Q: What does r2SCAN+SOC give for C6H9N15O4 (space group P-1)?
A: The spin splitting ΔEVB is 0.00 meV, the coefficient α of the SOC-induced valence-band spin splitting is 0.00 eV Å, the spin-orbit-induced spin splitting in the conduction band is 0.00 meV and the conduction-band spin-splitting coefficient α is 0.00 eV Å.

Task: estimate the DFT (r2SCAN) result for La2IrGa8 (space group P4/mmm).
Answer: La 5d orbital occupancy per atom 2.6, occupied La 5d band center relative to the Fermi level -2.64 eV, La 4f orbital occupancy per atom 0.2, occupied La 4f band center relative to the Fermi level -1.47 eV, Ir 5d orbital occupancy per atom 8.0 and occupied Ir 5d band center relative to the Fermi level -3.14 eV

Task: estimate the r2SCAN+SOC result for NaBaAsO4 (space group P3m1).
Answer: spin splitting ΔEVB 0.00 meV and spin-orbit-induced spin splitting in the conduction band 0.00 meV

Task: estimate the DFT (r2SCAN) result for NaFeTiS3 (space group P21/m).
Answer: net magnetic moment μ 0.00 μB/atom

Task: estimate the hybrid DFT (HSE06) result for C14H11ClN2O4S (space group P2_1).
Answer: calculated minimum direct band gap 4.40 eV and calculated band gap with SOC 4.38 eV

Task: estimate the r2SCAN+U result for CrSb3(PO4)6 (space group R3).
Answer: principal EFG component Vzz at the Cr site -0.015 ×10²¹ V/m², EFG asymmetry (Cr) 0.00, abs(CQ) for Cr 0.055 MHz and highest zero-field quadrupole resonance frequency of the Cr nuclei 0.028 MHz

Task: estimate the DFT (r2SCAN) result for ScZr2TaO (space group P4/mmm).
Answer: real relative permittivity (n² − k²) at 633 nm -3.0 and imaginary permittivity ε″ at 633 nm 24

Q: What does hybrid DFT (HSE06) give for beta-MoO3?
A: The calculated minimum direct band gap is 3.05 eV and the calculated band gap with SOC is 3.03 eV.
Measurements on MoO3 (orthorhombic alpha-MoO3, Pnma) find a smallest direct gap of 3.2 eV (nanostructure, diffuse reflectance spectroscopy) and a band gap of 3.2 eV.

Task: estimate the DFT (r2SCAN) result for Ba7Nb3O15 (space group P1).
Answer: valence band edge splitting ΔEv between spin channels 0.01 eV and opposite-spin conduction band edge above the CBM 3.07 eV

Task: estimate the DFT (r2SCAN) result for YScAgZn (space group F-43m).
Answer: unscreened intraband plasma energy 4.59 eV, lowest bulk plasmon energy 12.12 eV, localized surface plasmon resonance quality factor −ε1/ε2 at 633 nm 0.35, αs (opaque sample) 46 %, T_lum (film thickness 10 nm) 47 % and interband ε2 averaged over 800–2500 nm 18

Q: What does DFT (r2SCAN) give for Nb6RuPd (space group Pm-3)?
A: The nearest-neighbour spacing d(Nb–Nb) is 2.55 angstrom, the shortest Nb–Ru bond length is 2.88 angstrom and the shortest Nb–Pd bond length is 2.89 angstrom.

Q: What does DFT (r2SCAN) give for PbTcF6 (space group C2/m)?
A: The E above hull is 0.0 meV atom⁻¹, the atomization energy per atom is 4.31 eV/atom, the ρ is 4.72 g/cm3 and the energy of formation including the spin-orbit interaction is -2.463 eV/atom.

Q: What does r2SCAN+rVV10 give for Sn(BF4)I (space group C2/m)?
A: The E above hull is 31 meV atom⁻¹, the atomization energy per atom is 4.48 eV/atom, the ρ is 3.97 g/cm3 and the energy of formation including the spin-orbit interaction is -2.363 eV/atom.

Task: estimate the DFT (r2SCAN) result for Pd8Zn2S (space group Immm).
Answer: N(EF) 0.37 per eV per atom

Task: estimate the DFT (r2SCAN) result for KPuO2(NO3)3 (space group C2/c).
Answer: formation energy from the elements -1.16 eV/atom

Task: estimate the r2SCAN+U shifted to the HSE06 gap result for TaV2O6 (space group Amm2).
Answer: long-wavelength refractive index 2.70, electronic part of the relative permittivity (εel) 7.31, RI at 589 nm 2.45, long-wavelength Δn 0.237, birefringence at 589 nm 0.699 and optical absorption edge at 1 μm⁻¹ (direct transitions only) 1.58 eV